(103) Hf2Ge surface [I4/mcm] / r²SCAN+rVV10 / surface energy 2.53 J/m²
(211) CaPd4Sn2 surface [P4_2/mnm] / r²SCAN / work function 4.15 eV
Lu2Hf2O7 [C2/m] / r²SCAN / energy of formation -3.72 eV per atom
Sr2TiSi2O8 [P4bm] / HSE / volume 13.8 Å³ per atom [experimental value: volume = 13.38 Å³/atom (293 K, diffraction)]